Gd2OsC4 in Ibam / PBE+U / cell volume per atom 14.4 A^3/atom
MoAg in Cmmm, ε_biax = -2% in the (100) plane / DFT (r2SCAN) / cell volume per atom 16.1 A^3/atom
chromium difluoride in P2_1/c, (100) in-plane biaxial strain of +2.4%, no out-of-plane cell relaxation / r2SCAN0 / magnetic moment 1.33 Bohr magnetons per atom
TiCrAlC in P3m1, 6 GPa / DFT (r2SCAN) / density of states within about 0.4 eV of the Fermi energy 0.575 states/eV per atom
Ge2SnS2Te in Imm2 / DFT-PBEsol / ΔE_f -0.23 eV/atom
TaNbRu5Co in Immm / DFT-PBE / largest Ta–ligand distance in the first coordination shell 2.732 Å
Mg3ZnSe4 in P-43m / PET-OMat-S (machine-learned potential) / bulk modulus K 47 GPa
Hg2SSe in R-3m / DFT (LDA) / elastic tensor component C13 68.18 GPa / elastic tensor component C33 113.2 GPa / elastic tensor component C44 29.23 GPa / Voigt-Reuss-Hill Poisson ratio ν_VRH 0.359 / longitudinal wave velocity of the polycrystalline aggregate 3.418 km/s / S-wave velocity of the polycrystalline material 1.603 km/s
TaTiSiGe in Pm / DFT (LDA) / ΔE_f -0.54 eV/atom
α-calcium fluoride, ε_biax = -2% in the (001) plane / PBE+D3(BJ) / cell volume per atom 13.2 A^3/atom; vs measured: unstrained CaF2 (Fm-3m): volume 13.59 Å³/atom (diffraction)
L12 TiZn3 / MACE-MPA-0 (machine-learned potential) (remark: without LO-TO splitting) / maximum zone-center phonon frequency (no LO-TO splitting) 222 cm⁻¹
Pb2ZrSnO6 in Imm2 / DFT (r2SCAN) / calculated energy gap 3.24 eV
ZrTaC2 in Imma / PW91 / cell volume per atom 12.1 A^3/atom
CdHgTe2 in P4/mmm, -0.75% uniaxial strain parallel to [001] / DFT (r2SCAN) / density of states within about 0.2 eV of the Fermi energy 0.405 states/eV per atom
ScVW in Imma / PET-OMat-S (machine-learned potential) (remark: without LO-TO splitting) / maximum zone-center phonon frequency (no LO-TO splitting) 256 cm⁻¹
W3HfS8 in P-6m2, ε_biax = -1% in the (0001) plane / PBE+D3(BJ) / cell volume per atom 17.9 A^3/atom
Ag3Cu3Pb2 in Pmm2 / PET-OMat-S (machine-learned potential) (remark: without LO-TO splitting) / maximum zone-center phonon frequency (no LO-TO splitting) 172 cm⁻¹
CdZn5S6 in P3m1 / MACE-MPA-0+D3(BJ) (machine-learned potential) / cell volume per atom 20.4 A^3/atom
Ga5PAs4 in R3m / PET-OMat-S (machine-learned potential) (remark: without LO-TO splitting) / maximum zone-center phonon frequency (no LO-TO splitting) 343 cm⁻¹
TiTaWVC2 in Pm, +2.25% uniaxial strain parallel to [100] / DFT-PBE / density of states within about 0.4 eV of the Fermi energy 0.497 states/eV per atom / E_strained − E_unstrained 6.934 meV per atom / σ_uniaxial (tensile > 0) 8.041 GPa
Pb2Si3Ge5 in I-4m2 / PET-MAD-S 1.6 (machine-learned potential) / elastic tensor component C44 38.46 GPa / Voigt-Reuss-Hill Poisson ratio ν_VRH 0.281 / longitudinal wave velocity of the polycrystalline aggregate 4.266 km/s / S-wave velocity of the polycrystalline material 2.356 km/s / elastic Debye temperature θ_D 266.5 K
Tl2CdTiTe4 in I-42m / DFT-PBE / cell volume per atom 33.6 A^3/atom
TaSTe in P-6m2 / rVV10 (remark: without LO-TO splitting) / maximum zone-center phonon frequency (no LO-TO splitting) 364 cm⁻¹
HfZrTi2S8 in Pm / DFT-PBEsol / shortest S–neighbor distance in the first coordination shell 2.395 Å / largest S–ligand distance in the first coordination shell 2.796 Å
manganese(II) sulfide in I-4m2 / AM05 / largest on-site spin moment 3.996 μ_B; vs measured: MnS (α, Fm-3m): ordered moment 5 μB (for Mn, low temperature, neutron diffraction)
LiLaZn4Ge4 in P4mm / DFT-PBEsol / cell volume per atom 18.8 A^3/atom
HZO in P2_1/m, in the unit cell of HfTiO4 / DFT (r2SCAN) / minimum optical phonon frequency ω_min at the Γ point (imaginary modes negative) 46.22 cm⁻¹ / average ε_∞ 3.138 / direction-averaged n(0) 1.772
Sr2CaTi2O7 in I4mm, ε_biax = +1.5% in the (100) plane / DFT-PBE / calculated energy gap 1.84 eV
TiMo in Cmmm, sheared by +1.12% between the [100] and [010] axes / DFT-PBEsol (remark: without LO-TO splitting) / maximum zone-center phonon frequency (no LO-TO splitting) 236 cm⁻¹
lanthanum niobate in I4_1/a / DFT-PBE / cell length a 5.429 Å / unit cell dimension c 11.72 Å / density 5.686 g/cc / average nearest-neighbor distance ⟨d_NN⟩ 1.982 Å; vs measured: LaNbO4 (monoclinic, C2/c): density 5.906 g/cm³ (powder, X-ray density, XRD unit cell)
MgZn5O6 in P3m1, ε_biax = -1% in the (0001) plane / PBE+D3 / calculated direct band gap 1.233 eV
BaCuP in P63/mmc, +0.5% uniaxial strain along [0001] / DFT (LDA) / density of states within about 0.2 eV of the Fermi energy 0.230 states/eV per atom / E_strained − E_unstrained 0.138 meV per atom / σ_uniaxial (tensile > 0) 0.435 GPa